Computed values

formula & symmetry & case & theory & remark & calculated energy gap [eV] & expt. \\
\hline
AlIn3Ga2Se4S2 & Cm & - & PBE+D3(BJ) & - & 0.9 & - \\
HfGeO4 & Cmmm & - & DFT-LDA & - & 1.4 & - \\
AlGaN$_5$ScY$_2$ & Cm & - & GGA-PBEsol & - & 0.8 & - \\
BeSe$_5$Zn$_4$ (100) surface & I-4m2 & 4.0 Å film & GGA-PBE & - & 2.5 & - \\
As2Te3 & C2/m & sheet, 1 layer & DFT-LDA & - & 0.6 & bulk As2Te3 (monoclinic, C2/m): band gap 1.0 eV (0 K) \\
Na$_2$NbO$_6$Ta & C2 & - & HSE06@PBE & - & 5.9 & - \\
Al$_2$Nb$_3$Ru$_6$Ti (10-10) surface & P-3m1 & 3.8 Å film & GGA-PBEsol & - & 0.0 & - \\
S & P3121 & - & GW (G0W0@PBE) & - & 3.1 & S (Fddd): band gap 2.65 eV (298 K) \\
AgP2SbSe6 & C2 & sheet, 1 layer & HSE06@PBE & - & 2.3 & - \\
As$_2$O$_9$Si$_3$ & P6$_3$/m & freestanding sheet, 2 layers & PBE+D3(BJ) & - & 5.1 & - \\
AgLaO$_2$ (11-20) surface & P6$_3$/mmc & 5.8 Å film & GGA-PBE & - & 2.1 & - \\
Al$_2$As$_3$Ga & - & thin film exposing the (100) face, about 8 Å thick ({110} on the underlying cubic axes), with P for the outermost As & GGA-PBE & - & 1.2 & - \\
monoclinic indium monoselenide & - & freestanding sheet, 2 layers & HSE06@PBE & - & 2.1 & InSe (R3m): optical gap 2.84 eV (nanostructure, 1 layer, 300 K, Photoluminescence) \\
WC-type molybdenum mononitride (11-20) surface & P-6m2 & 5.7 Å film & GGA-PBE & - & 0.0 & bulk MoN (hexagonal, ordered, P63mc): band gap 0 eV (a metal, no gap) \\
O$_6$Sr$_2$TiZr (100) surface & I4/m & 11.2 Å film & GGA-PBEsol & - & 3.0 & - \\
lithium aluminum disulfide (LiAlS$_2$) & P3m1 & (11-20) surface, 11.3 Å film & HSE06@PBE & - & 3.5 & - \\
BrIKRb & P4/mmm & - & HSE03 & - & 4.8 & - \\
Ge3SSeTe & Cm & (010)-oriented surface, 8.0 Å thick layer & LAK & - & 1.2 & - \\
O$_6$Pb$_2$SnZr & Pmm2 & - & GGA-PBE & - & 1.9 & - \\
BiSb3SeTe5 & P1 & - & PBE0 & doubtful: the step to a band edge, which was taken from another method's bands, may not hold here & 0.8 & - \\
In2TeS & Pmn21 & (110) surface, 7.8 Å film & GGA-PBE & - & 0.8 & - \\
γ-copper(I) bromide (110) surface & F-43m & 8.1 Å film & HSE & - & 2.9 & bulk CuBr (F-43m): band gap 2.94 eV (298 K) \\
ClGaTe & Pnnm & freestanding sheet, 2 layers & HSE06@PBE & - & 2.9 & - \\
sodium bismuth sulfide (NaBiS$_2$) & Fdd2 & - & revPBE+D3(BJ) & - & 1.2 & NaBiS2 (alloy, Fm-3m): band gap 1.4 eV (nanostructure, optical absorption) \\
BrNSn$_2$ & Pmn2$_1$ & freestanding sheet, 2 layers & PBE0@PBE & - & 1.3 & - \\
AlIn$_2$P$_3$ (010) surface & Imm2 & 12.2 Å film & HSE06@PBE & - & 1.9 & - \\
AlRu & - & thin film exposing the (110) face, about 8 Å thick, with Ga for the outermost Al & GGA-PBEsol & - & 0.0 & - \\
Ga2AlAs3 & P3m1 & (11-20) surface, 4.0 Å film & WC & - & 1.8 & - \\
zinc-blende tin carbide & F-43m & - & DFT-LDA & - & 0.9 & - \\
WMoTe4 & Pmma & sheet, 2 layers & revTPSS & - & 1.0 & - \\
As$_3$Hf$_2$Ni$_8$P & Amm2 & - & GGA-PBEsol & - & 0.0 & - \\
Br$_5$Cl$_3$NbTa & P1 & - & r2SCANh & - & 1.8 & - \\